compound	space group	experiment	theory	volume [Å³/atom]
ordered GeS<sub>1.5</sub>Se<sub>0.5</sub>	R-3m	-	DFT (r2SCAN)	20
Al	-	volume = 16.41 Å³/atom (diffraction)	DFT (PBEsol)	16
KH	Fm-3m	volume = 23.15 Å³/atom (diffraction)	PET-OMat-S (machine-learned potential)	23
BaCuCoAs2	I-4m2	-	DFT (PBE)	21
PtPd<sub>3</sub>Ge<sub>4</sub>	Pm	-	DFT (PBEsol)	16
zincblende CdO	-	CdO (Fm-3m): volume = 12.95 Å³/atom (diffraction)	DFT (PBEsol)	16
GaInAsBi	P3m1	-	PET-OMat-S (machine-learned potential)	32
TiPbCaSrO<sub>6</sub>	I-4	-	MACE-MPA-0 (machine-learned potential)	13
SnPb<sub>3</sub>O<sub>4</sub>	Pm	-	SevenNet-l3i5+D3(BJ) (machine-learned potential)	19
ZnBeO<sub>2</sub>	Pmn2<sub>1</sub>	-	MACE-MPA-0 (machine-learned potential)	9
ordered Cd<sub>0.5</sub>Hg<sub>0.5</sub>S	R3m	-	PET-OMat-S (machine-learned potential)	27
Ga3P2As	Imm2	-	MACE-MPA-0+D3(BJ) (machine-learned potential)	21
Cu<sub>2</sub>SrGe<sub>2</sub>	I4/mmm	-	MACE-MPA-0 (machine-learned potential)	19
Ta3NbO10	Pm	-	DFT (PBE)	18
NbAsI	Cm	-	MACE-MPA-0 (machine-learned potential)	28
Si2CGe	P3m1	-	PET-OMat-S (machine-learned potential)	15
Hf3ZrO8	I-42m	-	PBE+D3(BJ)	11
SnPbSTe	Cm	-	DFT (PBE)	30
LaCu2Sn2	P4/nmm	volume = 20.94 Å³/atom (diffraction)	PET-OMat-S (machine-learned potential)	22
wurtzite GaP	P63mc	GaP (F-43m): volume = 20.24 Å³/atom (diffraction)	DFT (PBEsol)	20
ordered Al<sub>0.5</sub>In<sub>0.5</sub>N	P4/mmm	-	DFT (PBEsol)	11
Ni<sub>2</sub>FeMn	I-4m2	-	MACE-MPA-0 (machine-learned potential)	12
HgTe	F-43m	volume = 34.01 Å³/atom (diffraction)	DFT (PBE)	37
alpha-GeSe	-	volume = 22.91 Å³/atom (diffraction)	rev-vdW-DF2	24